crystal	space group	case	method	remark	result	experimental value
ZnTa4In5	P4/mmm, tetragonal	-	DFT-LDA	-	N(E) within ~0.2 eV of E_F 0.561 states/eV per atom	-
Hf2ReS3Se3	Cm	+1% biaxial strain in the (001) plane, other dimensions held	HSE06+D3(BJ)	-	N(E) within ~0.2 eV of E_F 0.106 states/eV per atom; strain energy 1.666 meV atom⁻¹; average in-plane stress (tensile positive) 1.277 GPa	-
L12 Ni3Sn	Pm-3m, cubic	+1% biaxial strain in the (001) plane, other dimensions held	PBEsol+SOC	doubtful: the average over energy may be far from the value at the Fermi level itself, and can even change the other way	N(E) within ~0.2 eV of E_F 0.721 states/eV per atom	-
Ta4Al	Fmmm, orthorhombic	-	r2SCAN meta-GGA	-	N(E) within ~0.2 eV of E_F 1.089 states/eV per atom	-
NbAlF3	Pm-3m, cubic	on the lattice of NbGaF3	vdW-DF3-opt1	-	N(E) within ~0.2 eV of E_F 1.207 states/eV per atom	-
TiCo2Si6	P-3m1, trigonal	-1% biaxial strain in the (11-20) plane	r2SCAN meta-GGA	-	N(E) within ~0.2 eV of E_F 0.334 states/eV per atom; strain energy 2.542 meV atom⁻¹; average in-plane stress (tensile positive) -2.978 GPa	-
AuIn4	I41/a	on the lattice of AuSn4	DFT (PBEsol)	-	N(E) within ~0.2 eV of E_F 0.421 states/eV per atom	-
B1 InAs	-	-	HSEsol	-	N(E) within ~0.2 eV of E_F 0.471 states/eV per atom; mean Fermi speed 9.192 10⁵ m/s; polycrystalline shear modulus in the Voigt-Reuss-Hill approximation 33.19 GPa; Young's modulus E in the Hill approximation 87.38 GPa; C12 37.12 GPa; C44 20.85 GPa	InAs (F-43m): shear modulus = 28 GPa, Young's modulus = 74 GPa
AlB2-type TaB2	P6/mmm, hexagonal	-	DFT (PBEsol)	-	N(E) within ~0.2 eV of E_F 0.328 states/eV per atom; mean Fermi speed 8.867 10⁵ m/s; polycrystalline shear modulus in the Voigt-Reuss-Hill approximation 215.8 GPa; Young's modulus E in the Hill approximation 528.2 GPa; C11 628.2 GPa; C12 148.9 GPa	shear modulus = 228 GPa (powder), Young's modulus = 551 GPa (powder)
ordered Sn0.5Ge2.5Pb	Pmm2, orthorhombic	-0.75% uniaxial strain along [001]	r2SCAN meta-GGA	-	N(E) within ~0.2 eV of E_F 0.115 states/eV per atom; strain energy 0.280 meV atom⁻¹; σ (uniaxial, tension positive) -0.398 GPa	-
Sr6AgIn	I4/mmm, tetragonal	+1.5% uniaxial strain along [110], other dimensions held	r2SCAN meta-GGA	-	N(E) within ~0.2 eV of E_F 0.963 states/eV per atom; strain energy 0.671 meV atom⁻¹; σ (uniaxial, tension positive) 0.451 GPa	-
MnFePdNi5	Amm2, orthorhombic	-	r2SCAN meta-GGA	-	N(E) within ~0.2 eV of E_F 0.463 states/eV per atom; spin polarization P close to the Fermi level -42.73 %; polycrystalline shear modulus in the Voigt-Reuss-Hill approximation 94.16 GPa; Young's modulus E in the Hill approximation 242.7 GPa; maximum local spin moment 3.750 Bohr magnetons; Voigt-Reuss-Hill Poisson ratio ν_VRH 0.289	-
Ag2TiN2	P-3m1, trigonal	-	HSE06 hybrid DFT	-	N(E) within ~0.2 eV of E_F 0.184 states/eV per atom; polycrystalline shear modulus in the Voigt-Reuss-Hill approximation 59.75 GPa; Young's modulus E in the Hill approximation 158.3 GPa; C11 293.1 GPa; C12 104.8 GPa; C13 92.90 GPa	-
RuPd2NiSi4	Pm, monoclinic	-0.5% uniaxial strain along [010]	r2SCAN-L	-	N(E) within ~0.2 eV of E_F 0.231 states/eV per atom	-
Ti2Au4Cd3	P-3m1, trigonal	-	LAK	-	N(E) within ~0.2 eV of E_F 0.609 states/eV per atom	-
ScTiHfN	P-3m1	-	SCAN+rVV10	-	N(E) within ~0.2 eV of E_F 0.722 states/eV per atom	-
CaP2S4	I4/m, tetragonal	on the lattice of CaB2S4	mBEEF	-	N(E) within ~0.2 eV of E_F 0.303 states/eV per atom	-
Nb2WRu4Co	C2/m	-	vdW-DF3-opt1	-	N(E) within ~0.2 eV of E_F 1.086 states/eV per atom	-
Ba2ZnAl	Imm2, orthorhombic	-0.75% biaxial strain in the (100) plane	r2SCAN+SOC	doubtful: the k-mesh, or the interpolation on it, may be too coarse	N(E) within ~0.2 eV of E_F 0.735 states/eV per atom; mean Fermi speed 3.819 10⁵ m/s	-
Au4In3Sb3	P3m1, trigonal	-	r2SCAN meta-GGA	-	N(E) within ~0.2 eV of E_F 0.343 states/eV per atom	-
V2Fe2Co3	R3m, rhombohedral	on the lattice of Mn2Fe2Co3	DFT (PBEsol)	-	N(E) within ~0.2 eV of E_F 1.478 states/eV per atom; spin polarization P close to the Fermi level 0.95 %; maximum local spin moment 1.909 Bohr magnetons	-
Zr3C	P6322, hexagonal	-	r2SCAN+rVV10	doubtful: the average over energy may be far from the value at the Fermi level itself, and can even change the other way	N(E) within ~0.2 eV of E_F 0.834 states/eV per atom	-
PdAuP2	P-3m1, trigonal	at 2 GPa	OFR2	-	N(E) within ~0.2 eV of E_F 0.449 states/eV per atom; mean Fermi speed 6.048 10⁵ m/s	-
TaN	P-62m	+1.2% shear strain between [1-100] and [11-20]	HSE06 hybrid DFT	-	N(E) within ~0.2 eV of E_F 0.065 states/eV per atom	-
Nb2Co2In	P4/mbm, tetragonal	+3% uniaxial strain along [100], other dimensions held	DFT (PBEsol)	-	N(E) within ~0.2 eV of E_F 0.783 states/eV per atom; strain energy 10.23 meV atom⁻¹; σ (uniaxial, tension positive) 7.322 GPa	-
ordered AlTe0.5S0.5	P4/mmm, tetragonal	on the lattice of Ga2TeS	DFT (PBEsol)	-	N(E) within ~0.2 eV of E_F 0.354 states/eV per atom; mean Fermi speed 8.481 10⁵ m/s	-
HfCo2NiGe2	P-4m2, tetragonal	-	r2SCAN meta-GGA	-	N(E) within ~0.2 eV of E_F 1.029 states/eV per atom	-
Heusler Ni2CuSn	-	+1% uniaxial strain along [110]	HSE06 hybrid DFT	-	N(E) within ~0.2 eV of E_F 0.371 states/eV per atom; mean Fermi speed 9.065 10⁵ m/s; strain energy 0.435 meV atom⁻¹; σ (uniaxial, tension positive) 0.620 GPa	-
Au4Cu3Hg	I4/mmm	-	HSE06 hybrid DFT	doubtful	N(E) within ~0.2 eV of E_F 0.237 states/eV per atom	-
La3IrNi2Pb3	P-62m, hexagonal	-2.25% biaxial strain in the (0001) plane	DFT (PBEsol)	-	N(E) within ~0.2 eV of E_F 0.520 states/eV per atom; strain energy 9.488 meV atom⁻¹; average in-plane stress (tensile positive) -2.989 GPa	-
Pd2Si	P-62m	-	DFT-LDA	-	N(E) within ~0.2 eV of E_F 0.203 states/eV per atom	-
V2CSb	P63/mmc, hexagonal	-	DFT (PBEsol)	-	N(E) within ~0.2 eV of E_F 1.015 states/eV per atom	-